First-principles data

Pb2Sn2HgS5 in Cm (+1.5% biaxial strain in the (001) plane) was studied in PBEsol, where its cell volume per atom equals 24.9 Å³/atom. Within HSE06, CrAl3 in I4/mmm (remark: not the ground state) is found to have a calculated Eg of 0.00 eV. Within PET-OMat-S (machine-learned potential), Ti5Mn4Co in P4/mmm is found to have a G_VRH of 58.78 GPa, a VRH-averaged elastic modulus E of 157.2 GPa, an elastic constant C11 of 273.2 GPa, an elastic constant C12 of 110.2 GPa, an elastic constant C13 of 99.37 GPa and an elastic constant C33 of 283.8 GPa. Within LDA, Fe3Pt2Ni in P3m1 is found to have a total magnetic moment per atom of 1.58 Bohr magnetons per atom. Within PBEsol, Sr4PBiSe in I4mm (remark: doubtful: the gap is so narrow that the bands may be inverted) is found to have a hole eff. mass (directional harmonic avg.) of 0.401 m0. Within vdW-DF-C09, V2CrGaO6 in R3 is found to have a total magnetic moment per atom of 0.10 Bohr magnetons per atom. Within evGW@r²SCAN, cyanogen (C2N2) in Pbca (-1% biaxial strain in the (001) plane) is found to have a calculated Eg of 9.89 eV. In experiments on unstrained HgS (F-43m), the volume is 25.05 Å³/atom (diffraction). β-mercury sulfide in F-43m (+0.75% biaxial strain in the (001) plane) was studied in Stillinger-Weber (force field), where its cell volume per atom equals 25.3 Å³/atom. Within optB88-vdW, Al2NbW5 in Cmmm is found to have an electronic DOS in a window of about ±0.4 eV centered on the Fermi energy of 0.721 states/eV per atom. Within SCAN+rVV10, Cu4CdHgCl8 in Amm2 is found to have a hole eff. mass (directional harmonic avg.) of 1.279 m0. Within PBEsol, Ba4Pt2AuZn in P-6m2 (remark: doubtful: the average over energy may be far from the value at the Fermi level itself, and can even change the other way) is found to have an electronic DOS in a window of about ±0.2 eV centered on the Fermi energy of 0.741 states/eV per atom. Within PBEsol, Sr2Zn4Ga3Sn in P-4m2 (-1.2% biaxial strain in the (110) plane) is found to have an electronic DOS in a window of about ±0.2 eV centered on the Fermi energy of 0.350 states/eV per atom, an E(ε) − E(0) of 1.916 meV/atom and a mean biaxial stress (tension positive) of -1.278 GPa. MgHfTiO5 in Cmc2_1 (+0.8% biaxial strain in the (001) plane) was studied in MACE-MPA-0 (machine-learned potential), where its cell volume per atom equals 12.8 Å³/atom. Cs2SeS2 in Cmc2_1 (-3% uniaxial strain along [001]) was studied in HSE06, where its electron effective mass m* equals 0.61 m0. Within rVV10, Pb2MgSTeSe in Cm (remark: doubtful: it includes the strain energy of another functional's geometry) is found to have an E_f of -0.70 eV per atom. MnFe5Al4 in P4/mmm was studied in SevenNet-l3i5 (machine-learned potential), where its minimum optical phonon frequency ω_min at the Γ point (imaginary modes negative) equals 40.13 cm⁻¹.